{"formula": "HgCu₃C", "sg": "Pm-3m", "case": "+2.4% equibiaxial strain in (001)", "xc": "r2SCAN", "theoretical VBM–CBM gap [eV]": 0.0}
{"formula": "Cs2PbSnBr6", "sg": "P4/mmm", "case": "+2.4% biaxial strain in the (110) plane", "xc": "PBE0", "theoretical VBM–CBM gap [eV]": 2.5}
{"formula": "SnSi₃", "sg": "R3m", "xc": "HSE06", "theoretical VBM–CBM gap [eV]": 0.7}
{"formula": "rock-salt PbSe", "sg": "Fm-3m", "xc": "HSE06", "theoretical VBM–CBM gap [eV]": 0.7, "expt.": "band gap 0.26 eV (halite, 298 K)"}
{"formula": "LuInGa2O6", "sg": "Cm", "xc": "PBE", "remark": "doubtful", "theoretical VBM–CBM gap [eV]": 1.9}
{"formula": "WSSe", "sg": "P-3m1", "xc": "GFN1-xTB (tight binding)", "theoretical VBM–CBM gap [eV]": 1.4, "expt.": "WSSe (P3m1): optical gap 1.89 eV (film, 1 layer, 4 K, reflectance contrast and photoluminescence)"}
{"formula": "HfTaSnS6", "sg": "P3m1", "xc": "PBE+D3(BJ)", "theoretical VBM–CBM gap [eV]": 0.0}
{"formula": "AlIn₃P₃Sb", "sg": "Pmm2", "case": "constrained to the In₃AlAs₃Sb lattice", "xc": "vdW-DF-cx", "remark": "doubtful: the gap is so narrow that the bands may be crossed or inverted", "theoretical VBM–CBM gap [eV]": 0.0}
{"formula": "antifluorite dilithium selenide", "xc": "HSE06", "theoretical VBM–CBM gap [eV]": 4.3}
{"formula": "Ga2PN", "sg": "P-4m2", "case": "at 8 GPa", "xc": "HSE06+D3(BJ)-ATM", "theoretical VBM–CBM gap [eV]": 0.4}
{"formula": "Na3As-type trisodium antimonide", "case": "at p = 8 GPa", "xc": "HSE06@PBE", "theoretical VBM–CBM gap [eV]": 1.8, "expt.": "Na3Sb (hexagonal, Na3As type, P63/mmc): band gap 1.1 eV (n-type)"}
{"formula": "TiHfBiLiO₆", "sg": "F-43m", "xc": "GLLB-SC", "theoretical VBM–CBM gap [eV]": 3.7}
{"formula": "Ga₅Sb₂As₃", "sg": "I-4m2", "xc": "PBE", "theoretical VBM–CBM gap [eV]": 0.0, "expt.": "GaAs0.6Sb0.4 (alloy, F-43m): band gap 0.95 eV (298 K, E0 transition; flash-evaporated films and bulk samples, optical measurement)"}
{"formula": "WVN₂", "sg": "R-3m", "case": "at p = 10 GPa", "xc": "PBEsol", "remark": "doubtful", "theoretical VBM–CBM gap [eV]": 0.0}
{"formula": "Mg4TiSnO8", "sg": "F-43m", "xc": "PBEsol", "theoretical VBM–CBM gap [eV]": 3.0}
{"formula": "Al₂S₃ (aluminium sulphide)", "sg": "Cc", "xc": "HSE06@PBE", "theoretical VBM–CBM gap [eV]": 3.9, "expt.": "Al2S3 (P61): band gap 4.1 eV"}
{"formula": "AlPNAs", "sg": "P-6m2", "case": "constrained to the AlBNAs lattice", "xc": "PBE+D3(BJ)", "theoretical VBM–CBM gap [eV]": 0.0}
{"formula": "Mo₃Nb₃C₄", "sg": "P4mm", "case": "at p = 7.5 GPa", "xc": "PBEsol", "theoretical VBM–CBM gap [eV]": 0.0}
{"formula": "K₂SeBr₆ (potassium hexabromoselenate(IV))", "sg": "Fm-3m", "xc": "LDA", "theoretical VBM–CBM gap [eV]": 1.4}
{"formula": "CaSrC₂O₆", "sg": "Pmc2₁", "case": "+2.25% equibiaxial strain in (001)", "xc": "r2SCAN+D4", "theoretical VBM–CBM gap [eV]": 5.5}
{"formula": "InCdScO₄", "sg": "R3m", "xc": "AM05", "theoretical VBM–CBM gap [eV]": 1.3}
{"formula": "NiNbSi₄", "sg": "F222", "xc": "LDA", "theoretical VBM–CBM gap [eV]": 0.0}
{"formula": "FeMn₂O₃", "sg": "P-3m1", "xc": "revPBE", "theoretical VBM–CBM gap [eV]": 0.0}
{"formula": "Nb₃Ta₃C₄N₂", "sg": "Pm", "xc": "PBE", "theoretical VBM–CBM gap [eV]": 0.0}